Simulation summary

MgBi2TiO6 (R3), -0.8% biaxial strain in the (0001) plane / PET-OMat-S (machine-learned potential) / volume per atom 12.8 Å3/atom
AgF12LiSb2 (R-3m), at 10 gigapascals / GGA-PBE / volume per atom 15.1 Å3/atom
monoclinic LiYO2 (P21/c), +2.4% biaxial strain in the (001) plane / GGA-PBE / volume per atom 13.5 Å3/atom; vs measured: unstrained LiYO2 (P21/c): volume 12.87 Å³/atom (diffraction)
CTeTiZn (R3m) / r2SCAN meta-GGA / volume per atom 19.7 Å3/atom